Calculated properties

* AlWCN [P3m1]: PET-OMat-S (machine-learned potential) bulk modulus 208 GPa
* AlInSe2, two-dimensional crystal: r2SCAN electron affinity 3.64 eV
* Sb6SSe4Te4 [Cm]: r2SCAN+D3(BJ) lattice constant a 7.150 Å, lattice constant b 12.37 Å, lattice constant c 10.25 Å
* MoWSe2Te2 [P-6m2], point defect W_Mo⁰, 24-atom supercell, referenced to the pure elements: optB88-vdW (remark: doubtful: it includes the strain energy of another functional's geometry) formation energy 0.59 eV
* AlGaSb2 [Cm]: PBE electron effective mass 0.03 m_e
* CoCu [P-3m1]: PBEsol elastic constant C12 160.6 GPa, elastic constant C13 108.6 GPa, elastic constant C33 345.7 GPa, elastic constant C44 62.37 GPa, largest spin moment on one atom 1.586 μB, Poisson's ratio (Hill average) 0.320
* wurtzite GaAs [P63mc], (10-10) surface, 13.8 Å film: PBE ionization potential 4.84 eV [expt.: GaAs (F-43m): ionisation energy = 5.5 eV (photoemission threshold)]
* Al6Pt3NiRu2 [Cm]: PBEsol density of states within about 0.4 eV of the Fermi level 0.367 states/eV per atom, energy of mixing from RuNi2Al3 and RuPt2Al3 in the Cmmm structure 5.499 meV/atom
* delta-SnAu [P63/mmc]: PET-MAD-S 1.6 (machine-learned potential) volume 23.0 Å³/atom [expt.: volume = 22.35 Å³/atom (diffraction)]
* SnP [I4mm], (110) surface, 13.5 Å film: PBEsol work function 4.31 eV
* NiCoFe2 [P4/mmm]: MACE-MPA-0 (machine-learned potential) lowest optical phonon at the zone centre (negative if imaginary) 112.5 cm⁻¹
* 2H-SnS2, point defect Sb_Sn, 1/9 substitution: PBE (remark: doubtful) net spin moment of the cell 0.469 μB, largest spin moment on one atom 0.059 μB
* InGaSe2 [Pm], sheet, 2 layers: PBE+D3(BJ) (remark: doubtful) electron affinity 4.55 eV
* Ga3In3As5Sb [P3m1], point defect V_As⁰ (site 2 of 5), 48-atom supercell, referenced to the pure elements: PBEsol formation energy 2.54 eV
* Y2TeSe [R-3m], point defect V_Se⁰, supercell size: 28 atoms: WC density of states within about 0.4 eV of the Fermi level 0.522 states/eV per atom
* NbTa3C4 [Pm-3m]: PBE bulk modulus 320 GPa
* ZrSiC2(11-20) surface [R3m], 6.6 Å thick film: PET-OMat-S (machine-learned potential) surface energy 1.18 J/m2
* NbTaTiC3(11-20) surface [P3m1], 4.6 Å thick film: LDA mean distance to the nearest neighbour 2.119 Å, distance between the film's outermost nuclei 3.171 Å, shortest distance between two atoms 2.062 Å
* Ga2TeS, sheet: PBE+D3 calculated band gap 0.91 eV
* hexagonal close-packed Rh(0001) surface, 6.5 Å thick film: PBEsol surface energy 2.39 J/m2
* Zn4Te3Se [P-43m]: PBEsol+D3(BJ) bulk modulus 55 GPa
* CeGe2Mn2 [#139], neutral Ce antisite on the Mn site, 25-atom simulation cell: r2SCAN (remark: doubtful) density of states within about 0.4 eV of the Fermi level 1.052 states/eV per atom, spin polarisation near the Fermi level -39.41 %, net spin moment of the cell 19.18 μB, largest spin moment on one atom 2.850 μB
* Nb3TiC2N2(11-20) surface [P-6m2], 4.6 Å thick film: PBE mean distance to the nearest neighbour 2.023 Å, distance between the film's outermost nuclei 3.080 Å, shortest distance between two atoms 1.930 Å
* GeSb2Se2Te2, two-dimensional crystal: PBE (remark: doubtful) electron affinity 4.15 eV
* AgCo(110) surface [P4/nmm], 5.8 Å thick film: EAM (force field) surface energy 1.28 J/m2
* AlGa3O6 [R3], point defect Cd_Al, 1/4 substitution: PBE (remark: doubtful) net spin moment of the cell 1 μB
* WSeTe [P63mc], two-dimensional crystal, 3-layer-thick film: r2SCAN (remark: doubtful) electron affinity 3.33 eV
* GaIn3As2Sb2 [R3m], point defect V_Ga⁰, supercell size: 32 atoms: PBE calculated gap between filled and empty levels 0.000 eV
* hexagonal CdS: PBE formation energy -0.65 eV/atom [expt.: formation enthalpy = -161.9 kJ/mol (hexagonal)]
* Sn2Zn3MgSi2N8 [C2]: PET-MAD-S 1.6 (machine-learned potential) shear modulus (Hill average) 90.05 GPa, Young's modulus (Hill average) 228.8 GPa, highest zone-centre vibration of the computed cell 815.0 cm⁻¹, energy of mixing from Mg2SnSiN4 and Zn2SnSiN4 in the I-4 structure -0.996 meV/atom, Poisson's ratio (Hill average) 0.270, longitudinal speed of sound in a polycrystal 7.229 km/s
* CoFeReTi [P4mm]: PBEsol (remark: doubtful: it includes the strain energy of another functional's geometry) formation energy -0.02 eV/atom
* BAlP2(11-20) surface [R3m], 8.8 Å thick film: HSE06 electron affinity 4.35 eV